DFT results

| Crystal | Space group | System | Method | Remark | Result | lab value |
|---|---|---|---|---|---|---|
| AgY6Ca | P-6m2 | - | DFT (PBE) | - | unit-cell parameter a 7.127 Å; length of lattice vector c 5.638 Å; ρ 4.562 g cm⁻³; average distance from each atom to its closest neighbor 3.479 Å | - |
| h-BN | - | -0.8% axial strain in the [1-100] direction | GFN1-xTB (tight binding) | doubtful | hole eff. mass (directional harmonic avg.) 1.243 m₀ | - |
| SnSi5C6 | C2 | P = 20 GPa | DFT (r2SCAN) | - | calculated bandgap 1.72 eV | - |
| Al2NP | R-3m | - | BLYP | - | calculated bandgap 0.00 eV | - |
| AlGa3N4 | Cm | 29% unlike-species pairs, Cm ordering | DFT (PBE) | - | energy difference ΔE with respect to the Cm arrangement having 33% dissimilar-atom pairs -0.726 meV per atom | - |
| Al2TeO6 | Cmmm | - | DFT (r2SCAN) | doubtful: it includes the strain energy of another functional's geometry | ΔE relative to the P42/mnm configuration 88.77 meV per atom | - |
| Co5PdNi | Cm | -1% biaxial strain in the (001) plane | MACE-MPA-0 (machine-learned potential) | - | volume per atom 11.6 A^3/atom | - |
| ZnSnO2 | I4mm | - | PBE+D3(BJ) | - | volume per atom 16.6 A^3/atom | - |
| IrTa2ZrSi4 | Pm | - | PET-OMat-S (machine-learned potential) | - | volume per atom 15.6 A^3/atom | - |
| AlGa2PAs2 | P3m1 | ε_biax = -1.5% in the (11-20) plane | GW (G0W0 from PBE) | - | calculated smallest direct gap 1.680 eV | - |
| InSc2YN4 | R3m | under biaxial strain of +1.5% in the (0001) plane, other dimensions fixed | DFT (r2SCAN) | doubtful | hole eff. mass (directional harmonic avg.) 0.580 m₀ | - |
| SnS | - | isolated sheet, biaxial in-plane strain ε = +0.75% | DFT (PBEsol) | - | average distance from each atom to its closest neighbor 2.556 Å; vertical distance between the top and bottom atoms 2.809 Å; minimum first-shell distance around S 2.556 Å; longest S–neighbour distance in the first coordination sphere 3.053 Å | - |
| Y3NiAlS7 | P63 | -2% biaxial strain in the (0001) plane | PET-OMat-S (machine-learned potential) | not the ground state | volume per atom 19.9 A^3/atom | - |
| SnSi5 | P31m | - | PET-OMat-S (machine-learned potential) | - | C44 41.28 GPa | - |
| TaBiSe4 | P-6m2 | ε_biax = -1.5% in the (0001) plane | PBE+D3(BJ) | - | unit-cell parameter a 3.502 Å; length of lattice vector c 13.32 Å; ρ 8.283 g cm⁻³; average distance from each atom to its closest neighbor 2.745 Å; minimum first-shell distance around Se 2.614 Å; longest Se–neighbour distance in the first coordination sphere 2.876 Å | - |
| WSSe | - | isolated sheet, biaxial in-plane strain ε = -1% | DFT (PBEsol) | - | calculated smallest direct gap 1.979 eV | - |
| Hg3Zn5S8 | P3m1 | - | DFT (PBE) | - | hole eff. mass (directional harmonic avg.) 0.315 m₀ | - |
| ReScSr2O6 | Fm-3m | under biaxial strain of +2.25% in the (001) plane, other dimensions fixed | DFT (PBEsol) | doubtful | total magnetic moment per atom 0.08 μ_B/atom | - |
| rocksalt MgO | - | - | DFT (PBE) | - | static k value 11.1 | static permittivity 9.8 (at 10 GHz) |
| ScKO2 | R-3m | ε_biax = +1.6% in the (0001) plane | MACE-MPA-0 (machine-learned potential) | - | volume per atom 14.5 A^3/atom | - |
| thortveitite-type Mg2As2O7 | C2/m | - | DFT (r2SCAN) | - | hole eff. mass (directional harmonic avg.) 1.387 m₀ | - |
| Al4SbAs3 | P-43m | - | DFT (PBEsol) | - | hole eff. mass (directional harmonic avg.) 0.198 m₀; Voigt–Reuss–Hill shear modulus 35.93 GPa; polycrystalline Young's modulus (Hill) 91.34 GPa; C11 99.22 GPa; C12 50.09 GPa | - |
| chalcopyrite GaCuTe2 | - | - | PBE+D3(BJ) | - | calculated bandgap 0.19 eV | band gap 1.18 eV (chalcopyrite) |
| RhFe | Pm-3m | on the lattice of CoFe | DFT (PBEsol) | - | electronic density of states near the Fermi level (within about 0.2 eV) 1.500 states/eV per atom; mean Fermi velocity ⟨v_F⟩ 3.551 10⁵ m/s; spin polarization ratio near the Fermi energy -27.82 %; largest atomic spin magnetic moment 2.416 μB; direction-averaged Drude plasma frequency 8.440 eV; orientation-averaged ρλ product 3.505 10⁻¹⁶ Ω m² | unstrained RhFe (Pm-3m): ordered moment 3.3 μB (for Fe, in the antiferromagnetic phase, by neutron diffraction) |